formula  symmetry  case  observed  method  calculated bandgap energy [eV]
scandium tantalate  Cmc21  P = 10 GPa  -  SCAN  4.23
CdZn3SeTe3  P3m1  at 4.5 GPa  -  LDA  0.18
gallium aluminum arsenide (Ga3AlAs4)  P-4m2  +1% (001) biaxial strain  Ga0.75Al0.25As (alloy, F-43m): band gap = 1.81 eV (film, 300 K, direct, reflectivity)  PBE0+D4  2.02
Si5GeN8  Pm  under uniaxial strain of +1.5% in the [100] direction  -  PBEsol  4.00
Ga2O3  R-3c  on the lattice of Al2O3  unstrained Ga2O3 (α, corundum, R-3c): band gap = 5.1 eV  HSE06@PBE  5.70
ZrTiSe4  I-4m2  +4.5% biaxial strain in the (001) plane, other dimensions held  -  GFN1-xTB (tight binding)  0.00
titanium niobium vanadium nitride (TiNbVN3)  P3m1  -0.8% (11-20) biaxial strain  -  PBE  0.00
zinc-blende indium phosphide  F-43m  +1% (001) biaxial strain  unstrained InP (cubic (-43m), F-43m): band gap = 1.35 eV  PBE  0.33
hafnium tantalum nitride (HfTaN2)  P-6m2  -  -  r²SCAN  0.00
aluminum scandium oxide (AlScO3)  Pm-3m  -  -  PBEsol  1.45
Al8Se7S  Cm  -  -  HSE06  1.86
Nb4AsP3  C2  +1.6% biaxial strain parallel to (001), zero out-of-plane strain  -  PBEsol  0.00
B1 strontium telluride  -  -  smallest direct gap = 3.6 eV (optical spectroscopy)  GW (G0W0@PBE)  2.73
Sb3Al3P5As  P3m1  -  -  HSE06  0.00
AlB5N4P2  Cm  P = 4 GPa  -  rev-vdW-DF2  0.43
galena (PbS)  Fm-3m  -  band gap = 0.4 eV (bulk)  PBE  0.42